DFT results

DFT (PBEsol) gives AuCu3-type Sn3Y (Pm-3m) (ε_[111] = -3.6%, uniaxial) an a-axis lattice constant of 4.629 Å, a density ρ of 7.461 g/cm³, an average nearest-neighbour interatomic distance of 3.220 Å, a shortest Y–neighbor distance in the first coordination shell of 3.220 Å, a distance from yttrium to the furthest atom in its first coordination sphere of 3.326 Å and a strain averaged over the two transverse directions of 1.244 %. In experiments on unstrained Sn3Y (Pm-3m), a = 4.667 Å (experimental value quoted from Kawashima et al.). DFT (PBEsol) predicts that PdO2 (I41/amd) has an electronic DOS in a window of about ±0.2 eV centered on the Fermi energy of 0.604 states/eV per atom and a ΔE relative to the rutile structure of 171.6 meV/atom. DFT (PBEsol) gives rock-salt GeC (Fm-3m) ((001) in-plane biaxial strain of +3%, no out-of-plane cell relaxation) an electronic DOS in a window of about ±0.2 eV centered on the Fermi energy of 0.455 states/eV per atom, a mean carrier speed at the Fermi energy of 7.040 10⁵ m/s, an E_strain of 21.36 meV/atom and a mean biaxial stress (tension positive) of 11.38 GPa. DFT (PBE) predicts that Ga2NP (R3m) has a density ρ of 4.737 g/cm³, an average nearest-neighbour interatomic distance of 2.089 Å, an a-axis lattice constant of 3.561 Å, a cell length c of 17.66 Å and a mean first-shell distance at the Ga site of 2.149 Å. DFT-LDA predicts that PtZrS4 (P2/m) has an electron band mass of 0.39 m_0. DFT (PBE) predicts that ordered Hf0.5Zr0.5O2 (P-4m2) (-1.5% biaxial strain parallel to (001)) has an E_strain of 9.031 meV/atom and a mean biaxial stress (tension positive) of -8.847 GPa. DFT (PBE) gives Ga2InN3 (Imm2) a mean atomic volume of 13.1 Å^3/atom. DFT (PBE) gives ReWTe4 (P-6m2) (remark: doubtful: it includes the strain energy of another functional's geometry) an E_f of 0.06 eV atom⁻¹.